DFT results

YNbO4 [I41/amd]
functional: PBEsol
remark: without LO-TO splitting
highest zone-center phonon: 896 cm-1
observed: YNbO4 (M fergusonite (monoclinic), C2/c): highest zone-centre phonon = 832 cm⁻¹ (Raman-active modes only, Raman spectroscopy)

Sr2ZnHg3Al4 [Amm2]
functional: r²SCAN
formation energy: -0.36 eV/atom

AgNi2Ga [P4/mmm]
functional: HSE06
density of states within about 0.2 eV of the Fermi level: 0.205 states/eV per atom

orthorhombic AlB3P2Sb2 [No. 35], under an applied pressure of 12 GPa
functional: MS1
density of states within about 0.2 eV of the Fermi level: 0.032 states/eV per atom

hexagonal Ca2NI [No. 194], +3% (10-10) biaxial strain
functional: CHGNet 0.3.0 (machine-learned potential)
energy relative to the unstrained cell: 10.09 meV/atom
mean in-plane stress, positive in tension: 2.058 GPa

cubic ordered Mg0.5Zn0.5TlF3 [No. 225]
functional: PBEsol
static dielectric constant: 18.4

rhombohedral YScO2 [No. 166]
functional: r²SCAN
volume: 16.7 Å³/atom

cubic CuPdAs [No. 216]
functional: LDA (VWN)
density of states within about 0.2 eV of the Fermi level: 0.521 states/eV per atom
mean Fermi velocity: 7.470 10⁵ m/s

Pt2Mo-type VNi2 [Immm], +1.6% biaxial strain in the (010) plane, other dimensions held
functional: r²SCAN
remark: without LO-TO splitting
highest zone-center phonon: 262 cm-1

tetragonal ordered CuGa0.5Al0.5Se2 [No. 82]
functional: WC
formation energy: -0.50 eV/atom

tetragonal Ti3ZnCo2 [No. 123]
functional: LDA
remark: doubtful: it includes the strain energy of another functional's geometry
formation energy: -0.35 eV/atom

LuOF [P21/c]
functional: r²SCAN
calculated smallest direct gap: 5.289 eV

orthorhombic Mo5Al [No. 65]
functional: rev-vdW-DF2
density of states within about 0.2 eV of the Fermi level: 0.966 states/eV per atom

TlSbTeO6 [P312], +1% biaxial strain in the (0001) plane
functional: PBEsol
calculated band gap: 1.38 eV

HfZrCN [Pmn21]
functional: HSE06
calculated band gap: 0.00 eV

delafossite LaCuO2 [No. 166]
functional: SCAN+rVV10
calculated smallest direct gap: 2.811 eV

tetragonal AgHg2InSe4 [No. 121]
functional: r²SCAN
formation energy: -0.39 eV/atom

Li2ZnGeTe4 [I-42m]
functional: r²SCAN
volume: 29.5 Å³/atom

tetragonal Sc3Ir2Cu [No. 123]
functional: LAK
volume: 17.4 Å³/atom

tetragonal MgTe (magnesium telluride) [No. 136], under an applied pressure of 1 GPa
functional: SCAN+rVV10
volume: 33.8 Å³/atom
observed: MgTe (P63mc) at ambient pressure: volume = 32.42 Å³/atom (diffraction)

tetragonal BaLi2Te2 [No. 139]
functional: PBEsol
elastic Debye temperature: 212.5 K

tetragonal Al4CO4 (aluminum tetraoxycarbide) [No. 82]
functional: SevenNet-l3i5+D3(BJ) (machine-learned potential)
shear modulus (Hill average): 56.18 GPa
Young's modulus (Hill average): 146.4 GPa
elastic constant C11: 171.9 GPa
elastic constant C12: 94.45 GPa
elastic constant C13: 104.0 GPa
elastic constant C33: 167.0 GPa

orthorhombic MgO2 (magnesium peroxide) [No. 63]
functional: AFQMC
cohesive energy: 4.012 eV/atom
observed: MgO2 (Pa-3): cohesive energy = 4.388 eV per atom (single crystal, atomization enthalpy at 298.15 K)

CsRb2InBr4 [P2/m]
functional: r²SCAN+rVV10
volume: 40.6 Å³/atom